Calculated properties

[PBEsol] calcium metavanadate (space group C2/m), -0.5% axial strain in the [001] direction: atomic volume = 14.7 Å³/atom
[r²SCAN] PbLa2SnO6 (space group R3): atomic volume = 16.2 Å³/atom
[r²SCAN] zinc hexafluorostannate (space group R-3), under biaxial strain of -3% in the (0001) plane: atomic volume = 12.7 Å³/atom [observed: unstrained ZnSnF6 (R-3): volume = 13.55 Å³/atom (diffraction)]
[rVV10] Sn2GeS5Se (space group P3m1): atomic volume = 23.1 Å³/atom
[HSE12s] ordered Sn0.5Ge0.5 (space group P3m1), at 4.5 GPa: atomic volume = 26.9 Å³/atom
[HSE06] SrPdH4 (space group Immm): atomic volume = 12.5 Å³/atom
[SevenNet-0 (machine-learned potential)] NaBaAgGeSe4 (space group I-4): atomic volume = 28.6 Å³/atom
[rVV10] ordered GeSe0.5Te0.5 (space group R3m): atomic volume = 28.4 Å³/atom
[HISS] ZrSiCSn (space group P3m1): atomic volume = 18.8 Å³/atom
[HSE06] Be2Si2PSb3 (space group C2): atomic volume = 22.1 Å³/atom
[PET-OMat-S (machine-learned potential)] NiZn2 (space group P-3m1): atomic volume = 13.1 Å³/atom
[r²SCAN] Pt3CuAl2 (space group P3m1): atomic volume = 14.7 Å³/atom
[PBEsol] TiHfCN (space group P4mm): atomic volume = 10.8 Å³/atom
[r2SCAN+D3(BJ)-ATM] ordered InP0.75Sb0.25 (space group Amm2): atomic volume = 27.7 Å³/atom
[HSE06] Zr2Fe2Al (space group Immm), +3% axial strain in the [100] direction: atomic volume = 16.1 Å³/atom
[PBEsol] Mg3Co2Cu (space group Cmmm): atomic volume = 13.8 Å³/atom
[r2SCAN+D3(BJ)] ZrSe2I2 (space group C2/m): atomic volume = 32.7 Å³/atom
[HSE06] CdGeBi2 (space group I-42d): atomic volume = 34.8 Å³/atom
[PBEsol+D3(BJ)] ordered InP0.8Sb0.2 (space group I-4): atomic volume = 26.7 Å³/atom
[PBEsol] MnNi5 (space group Cmmm): atomic volume = 10.7 Å³/atom
[PET-OMat-S (machine-learned potential)] magnesium boronitride (space group P4/mmm), -2.4% axial strain in the [001] direction: atomic volume = 10.8 Å³/atom [observed: unstrained Mg3BN3 (P63/mmc): volume = 12.46 Å³/atom (diffraction)]
[r²SCAN] Ba4AsBr5 (space group Immm): atomic volume = 40.7 Å³/atom
[r²SCAN] W3Hg (space group Pm-3n): atomic volume = 16.7 Å³/atom
[CAM-B3LYP] Mg2TiO4 (space group P-3m1): atomic volume = 11.3 Å³/atom